First-principles data

formula; symmetry; theory; remark; result; expt.
CsMn2Cl6; Fd-3m, No. 227; DFT (PBE); -; "largest atomic magnetic moment 3.98 Bohr magnetons; saturation magnetisation μ_0M_s 0.40 T; unsigned degree of spin polarisation at EF 100 %; energy change from FM to the most stable non-FM ordering 29 meV per magnetic atom"; -
Li3FeN2; Ibam, No. 72; DFT (PBEsol); -; "largest atomic magnetic moment 2.11 Bohr magnetons; saturation magnetisation μ_0M_s 0.00 T; energy change from FM to the most stable non-FM ordering -219 meV per magnetic atom"; -
EuMg2NbN4; Fmm2; r2SCAN meta-GGA; -; "largest atomic magnetic moment 6.14 Bohr magnetons; saturation magnetisation μ_0M_s 0.65 T; energy change from FM to the most stable non-FM ordering 6 meV per magnetic atom"; -
Li4N2(CN2); P4/mmm, No. 123; r2SCAN meta-GGA; -; "largest atomic magnetic moment 0.40 Bohr magnetons; saturation magnetisation μ_0M_s 0.00 T; energy change from FM to the most stable non-FM ordering -4 meV per magnetic atom"; -
Y5Fe2O12; C2; r2SCAN+U; -; "largest atomic magnetic moment 3.28 Bohr magnetons; saturation magnetisation μ_0M_s 0.34 T; energy change from FM to the most stable non-FM ordering 1 meV per magnetic atom"; -
La2NiOsO6; P21/c; DFT (PBE); -; "largest atomic magnetic moment 1.38 Bohr magnetons; saturation magnetisation μ_0M_s 0.00 T; energy change from FM to the most stable non-FM ordering -22 meV per magnetic atom"; -
CoFeAlO4; Imma, No. 74; r2SCAN+U; -; "largest atomic magnetic moment 3.99 Bohr magnetons; saturation magnetisation μ_0M_s 0.33 T; energy change from FM to the most stable non-FM ordering -61 meV per magnetic atom"; CoFeAlO4 (spinel, Fd-3m): saturation moment per atom = 0.133 μB (0 K)
orthorhombic perovskite NaOsO3; -; r2SCAN meta-GGA; -; "largest atomic magnetic moment 1.04 Bohr magnetons; saturation magnetisation μ_0M_s 0.00 T; energy change from FM to the most stable non-FM ordering -201 meV per magnetic atom"; ordered moment = 1 μB (perovskite, for Os)
LiCrSe2; R-3m; r2SCAN meta-GGA; -; "largest atomic magnetic moment 2.96 Bohr magnetons; saturation magnetisation μ_0M_s 0.00 T; energy change from FM to the most stable non-FM ordering -1 meV per magnetic atom"; -
GdS2; P2_1/c, No. 14; r2SCAN meta-GGA; -; "largest atomic magnetic moment 6.98 Bohr magnetons; saturation magnetisation μ_0M_s 0.00 T; energy change from FM to the most stable non-FM ordering -3 meV per magnetic atom"; -
Ti7SnH2; Fm-3m; r2SCAN meta-GGA; -; "largest atomic magnetic moment 0.42 Bohr magnetons; saturation magnetisation μ_0M_s 0.00 T; unsigned degree of spin polarisation at EF 0.0 %; energy change from FM to the most stable non-FM ordering -1 meV per magnetic atom"; -
CsRuO3; P-6m2, No. 187; r2SCAN+rVV10; -; "largest atomic magnetic moment 1.02 Bohr magnetons; saturation magnetisation μ_0M_s 0.00 T; energy change from FM to the most stable non-FM ordering -142 meV per magnetic atom"; -
SrLaCuO4; I4mm, No. 107; DFT (PBE); -; "largest atomic magnetic moment 0.46 Bohr magnetons; saturation magnetisation μ_0M_s 0.00 T; unsigned degree of spin polarisation at EF 0.0 %; energy change from FM to the most stable non-FM ordering -27 meV per magnetic atom"; -
BaCu(SeO3)2; C2/c, No. 15; r2SCAN meta-GGA; the magnetic order is undecided; "largest atomic magnetic moment 0.66 Bohr magnetons; saturation magnetisation μ_0M_s 0.00 T; energy change from FM to the most stable non-FM ordering 0.0 meV per magnetic atom"; -
ScCrF5; C2/m, No. 12; r2SCAN+U+rVV10; the magnetic order is undecided; "largest atomic magnetic moment 3.04 Bohr magnetons; saturation magnetisation μ_0M_s 0.45 T; energy change from FM to the most stable non-FM ordering 0.0 meV per magnetic atom"; -
Mn3As; Cmcm, No. 63; r2SCAN meta-GGA; -; "largest atomic magnetic moment 3.60 Bohr magnetons; saturation magnetisation μ_0M_s 0.00 T; unsigned degree of spin polarisation at EF 0.0 %; energy change from FM to the most stable non-FM ordering -93 meV per magnetic atom"; -
Fe2Nb2O7; Imm2, No. 44; r2SCAN+U; -; "largest atomic magnetic moment 3.36 Bohr magnetons; saturation magnetisation μ_0M_s 0.00 T; energy change from FM to the most stable non-FM ordering -55 meV per magnetic atom"; -
Cs2Li4IrO6; P-3m1, No. 164; r2SCAN meta-GGA; -; "largest atomic magnetic moment 1.24 Bohr magnetons; saturation magnetisation μ_0M_s 0.00 T"; -
Pa2MnSi4; Amm2; r2SCAN meta-GGA; the magnetic order is undecided; "largest atomic magnetic moment 2.01 Bohr magnetons; saturation magnetisation μ_0M_s 0.12 T; unsigned degree of spin polarisation at EF 19 %; energy change from FM to the most stable non-FM ordering 2.2 meV per magnetic atom"; -
Na2AcCmPo4; R-3m, No. 166; r2SCAN meta-GGA; -; "largest atomic magnetic moment 6.89 Bohr magnetons; saturation magnetisation μ_0M_s 0.00 T; energy change from FM to the most stable non-FM ordering -4 meV per magnetic atom"; -
Fe4Co3Al; Im-3m, No. 229; r2SCAN meta-GGA; -; "largest atomic magnetic moment 2.94 Bohr magnetons; saturation magnetisation μ_0M_s 2.09 T; unsigned degree of spin polarisation at EF 71 %; energy change from FM to the most stable non-FM ordering 158.4 meV per magnetic atom"; -
M'-type YbTaO4; -; r2SCAN meta-GGA; the magnetic order is undecided; "largest atomic magnetic moment 0.94 Bohr magnetons; saturation magnetisation μ_0M_s 0.16 T; energy change from FM to the most stable non-FM ordering 0.0 meV per magnetic atom"; saturation moment per atom = 0.249 μB (M' monoclinic, powder, isothermal magnetization up to 14 T)
AgCuCl4; P2/c, No. 13; r2SCAN+D4; the magnetic order is undecided; "largest atomic magnetic moment 0.10 Bohr magnetons; saturation magnetisation μ_0M_s 0.00 T; unsigned degree of spin polarisation at EF 50 %; energy change from FM to the most stable non-FM ordering 0.1 meV per magnetic atom"; -
Fe(BF4)F; P4/n, No. 85; r2SCAN+U; -; "largest atomic magnetic moment 3.40 Bohr magnetons; saturation magnetisation μ_0M_s 0.00 T; energy change from FM to the most stable non-FM ordering -19.6 meV per magnetic atom"; -